When zincblende zinc telluride is calculated with PBEsol+U, the average ε_∞ is 8.695, the directionally averaged long-wavelength refractive index is 2.949 and the signed birefringence (n_ε − n_ω) is 0.000. In experiments on it, the electronic permittivity is 7.28 (300 K) and the refractive index is 2.719 (cubic, at 2000 nm).

We ran r2SCAN+SOC on Ti2MoCu (space group #123) and found that its V/N is 15.1 Å^3/atom.

We ran r²SCAN on BaMgAs2 (space group P-6m2) and found that its V/N is 28.2 Å^3/atom.

We ran PBEsol on Ga5Al2P3Sb4 (space group #160) ((0001) biaxial strain, ε = -3%) and found that its theoretical E_g is 0.00 eV.

When InGa2B2Sb5 (space group #160) (pressurized to 1.5 GPa) is calculated with r²SCAN, the lattice parameter a is 4.104 Å, the lattice parameter c is 51.43 Å, the crystal density is 5.876 g/cm^3, the average distance from each atom to its closest neighbor is 2.441 Å and the mean first-shell distance at the Sb site is 2.501 Å.

When GaBrI2 (space group #8) is calculated with BEEF-vdW, the ΔH_f is -0.83 eV/atom.

We ran r2SCAN+D3(BJ) on Ga3AlPAs3 (space group Pmm2) (+0.75% uniaxial strain along [010]) and found that its theoretical E_g is 1.40 eV.

When ordered W0.25Mo0.75C (space group #187) is calculated with PBEsol, the intrinsic resistivity at 300 K is 8.4 μΩ·cm.

We ran PET-OMat-S (machine-learned potential) on Au3Ni2In (space group #187) and found that its lowest zone-centre optic mode frequency (negative when imaginary) is 36.10 1/cm.

We ran HSE06 on ordered Cd0.5Hg0.5Se0.75Te0.25 (space group #156) (remark: doubtful: the gap is so narrow that the bands may be inverted) and found that its orientationally averaged effective hole mass (harmonic average) is 0.122 m0.

We ran HSE06 on Cu2ZnSiS2Se2 (space group Fmm2) and found that its theoretical E_g (direct) is 1.968 eV.

We ran BLYP on Sr2NF (strontium nitride fluoride) (space group #166) and found that its CBM effective mass is 0.32 m0.

When CsSrF3 (space group R-3c) is calculated with G0W0+BSE, the binding energy of the lowest Q = 0 exciton is 1.439 eV and the refractive index at 589 nm including excitonic effects is 1.538.

When ordered Mg0.5Cd0.25Zn0.25Se (space group #121) is calculated with PET-OMAD-S (machine-learned potential), the bulk modulus B_0 is 51 GPa.

When Ba2MnTeO6 (space group #225) ((001) biaxial strain, ε = -0.75%) is calculated with PBE0 (remark: not the ground state), the lowest zone-centre optic mode frequency (negative when imaginary) is 94.81 1/cm.

When ScRhAu2 (space group #123) (uniaxial strain ∥ [110]: -1.5%) is calculated with MS2, the N(E) within ~0.2 eV of E_F is 0.128 states/eV per atom, the energy relative to the unstrained structure is 1.906 meV per atom and the σ_uniaxial (tensile > 0) is -2.813 GPa.

When ordered LaCo2BSi0.5Ge0.5 (space group #38) is calculated with PET-OMat-S (machine-learned potential), the V/N is 15.2 Å^3/atom.

We ran PET-MAD-S 1.6 (machine-learned potential) on CaCuO2 (space group #123) (uniaxial strain ∥ [110]: -1.5%) and found that its lowest zone-centre optic mode frequency (negative when imaginary) is 109.4 1/cm.

When Ca4Sc6O13 (space group #217) is calculated with PBEsol, the V/N is 17.6 Å^3/atom.

When TiV3C4 (space group #25) is calculated with PBEsol, the V/N is 11.5 Å^3/atom.

We ran PBEsol on NiAuPb2 (space group P-3m1) (-2.4% biaxial strain in the (10-10) plane) and found that its lowest zone-centre optic mode frequency (negative when imaginary) is 77.44 1/cm.

When Mg6ZnGa (space group #200) is calculated with PBEsol, the lowest zone-centre optic mode frequency (negative when imaginary) is 78.98 1/cm, the electron-phonon coupling parameter is 0.421 and the electronic mean free path ℓ at 300 K is 9.533 nm.

We ran PBEsol on La2Co2I (space group #187) and found that its N(E) within ~0.2 eV of E_F is 0.910 states/eV per atom, its arithmetic mean of the Voigt and Reuss shear moduli is 27.74 GPa, its Young's modulus (Voigt–Reuss–Hill average) is 72.91 GPa, its C11 is 109.6 GPa, its C12 is 61.41 GPa and its C13 is 34.63 GPa.

When Ti4Rh3Au5 (space group #12) is calculated with HISS, the N(E) within ~0.4 eV of E_F is 0.579 states/eV per atom and the energy relative to the composition-weighted average of TiRh2 and TiAu2 in their Cmmm forms is 105.3 meV per atom.

When SrSe (strontium monoselenide) (space group #194) is calculated with PBE0, the theoretical E_g is 3.99 eV. As measured, SrSe (Fm-3m) has a band gap of 3.81 eV (single crystal, optical spectra).

We ran r²SCAN on Mg2C3 (dimagnesium tricarbide) (space group #58) (+6.75% shear, axes [001] and [010]) (remark: without LO-TO splitting) and found that its maximum zone-center phonon frequency (no LO-TO splitting) is 1753 1/cm.

We ran r²SCAN on BaSr2Tl3S3Cl3 (space group #8) ((001) biaxial strain, ε = +2%) and found that its ε(0) is 10.7.

When BaAlBO3F2 (space group #176) is calculated with HSE03, the theoretical E_g is 8.01 eV. Measurements on BaAlBO3F2 (P-62c) find an optical gap of 7.52 eV (UV absorption edge).

When ordered MgCl1.5Br0.5 (space group #25) is calculated with LDA, the V/N is 24.9 Å^3/atom.

We ran r²SCAN on AgBiSTe (space group #160) and found that its theoretical E_g is 0.70 eV.

We ran TM on Ir2Si (space group #225) and found that its V/N is 14.6 Å^3/atom.

When Ge5SiN8 (space group F-43m) (+1.5% biaxial strain in the (111) plane, other dimensions held) is calculated with HSE12s, the theoretical E_g (direct) is 3.212 eV.